(C2H5N4)(NO3) (Cc): calculated and measured properties

Volume: calculated: r2SCAN+rVV10 9.17 Å³/atom | measured: 10.00 Å³/atom (293 K, diffraction)